DFT-PBEsol gives Ca2Pb3Sn3 (P-4m2, No. 115) (+0.75% equibiaxial strain in (001)) a lattice constant a of 4.829 Å, a lattice constant c of 9.442 Å, a density of 7.979 g/cm³, a mean distance to the nearest neighbour of 3.365 Å, a shortest distance from Sn to its first shell of neighbours of 3.353 Å and a longest distance from Sn to its first shell of neighbours of 3.415 Å. PET-OMat-S+D3(BJ) (machine-learned potential) predicts that GaP (P6_3mc, No. 186) (lattice parameters set to GaAs values) (remark: without LO-TO splitting) has a highest zone-center phonon of 311 cm⁻¹. In experiments on unstrained GaP (zinc blende, F-43m), the highest zone-centre phonon is 367 cm⁻¹ (Raman spectroscopy). PET-OMat-S (machine-learned potential) predicts that Ta2O5 (C2/m, No. 12) (+1% equibiaxial strain in (100)) has a volume of 18.9 Å³ per atom. In experiments on unstrained Ta2O5 (Pmmm), the volume is 12.73 Å³/atom (diffraction). WC gives IrO2 (P42/mnm) (+1% uniaxial strain along [001]) a density of states within about 0.2 eV of the Fermi level of 0.479 states/eV per atom. AM05 gives InAlO3 (R3m, No. 160) a lowest optical phonon at the zone centre (negative if imaginary) of 177.9 cm⁻¹. DFT-PBEsol gives ZrNbN2 (P4/mmm, No. 123) (ε_biax = -4.5% in the (001) plane, all other strains zero) a density of states within about 0.2 eV of the Fermi level of 0.356 states/eV per atom, a mean Fermi velocity of 9.667 10⁵ m/s, an energy relative to the unstrained cell of 130.3 meV/atom and a mean in-plane stress, positive in tension of -47.12 GPa. DFT-PBEsol predicts that HfTi2VO8 (Pmmm) (+2% uniaxial strain along [001], other dimensions held) has a magnetic moment of 0.08 μB per atom. PBE+D3 gives ZnO a calculated smallest direct gap of 0.751 eV. In the lab, it shows a band gap of 3.37 eV (powder, 10 K, photoluminescence). MACE-MPA-0 (machine-learned potential) gives HfCr2Ta3N6 (Pmm2, No. 25) a volume of 10.4 Å³ per atom. DFT-PBE predicts that cubic antiperovskite Cu3PdN (-1.5% equibiaxial strain in (110)) has a density of states within about 0.2 eV of the Fermi level of 0.106 states/eV per atom, an energy relative to the unstrained cell of 3.966 meV/atom and a mean in-plane stress, positive in tension of -3.529 GPa. DFT-PBEsol predicts that 4H-SiC has a calculated smallest direct gap of 3.235 eV. When SiC (3C, F-43m) is measured, the smallest direct gap is 6.0 eV (298 K). DFT (LDA) predicts that VW2N3 (R32, No. 155) (-2.4% equibiaxial strain in (0001)) has a volume of 9.1 Å³ per atom. MACE-MPA-0 (machine-learned potential) gives KPbAs (P6_3/mmc, No. 194) a formation energy of -0.19 eV per atom. DFT-r2SCAN predicts that Au3Cu3Sn2 (Amm2) (-4.5% uniaxial strain along [010]) has a lattice constant a of 4.313 Å, a lattice constant b of 5.887 Å, a lattice constant c of 10.65 Å, a density of 12.52 g/cm³, a mean distance to the nearest neighbour of 2.664 Å and a shortest distance from Sn to its first shell of neighbours of 2.750 Å. DFT-PBE predicts that ordered K0.5Li0.5Te (P6_3/mmc, No. 194) (at 1.5 GPa) has a lowest optical phonon at the zone centre (negative if imaginary) of -39.94 cm⁻¹. PBE+D3 gives In4Se3S (P3m1) a volume of 29.6 Å³ per atom.